Simulation summary

Crystal; Symmetry; measured; Functional; Volume [Å³/atom]
TaMnNiRh5; Pmmm; -; BEEF-vdW; 14.2
TiMo5N6; I4/mmm; -; PBEsol; 11.2
wurtzite GaN; P63mc; volume = 11.52 Å³/atom (diffraction); PBEsol; 11.4
Sr2Pb2Sb2O; I4mm; -; TM; 28.5